First-principles data

DFT-PBE predicts that ordered Cd0.5Mg0.5Te (I-42d) has a V/N of 35.3 Å^3/atom.
DFT-PBE gives ScMnAu4 (C2/m) a magnetic moment per atom of 0.65 μB/atom.
When Cd1 Ti2 (I4/mmm) is measured, the volume is 18.36 Å³/atom (diffraction). PET-OMat-S (machine-learned potential) gives Cd1 Ti2 (I4/mmm) a V/N of 18.5 Å^3/atom.
SevenNet-l3i5+D3(BJ) (machine-learned potential) gives the Bi1 Nb1 Te4(110) surface (Imma) (film thickness 5.7 Å) a γ_surf of 0.35 J m⁻².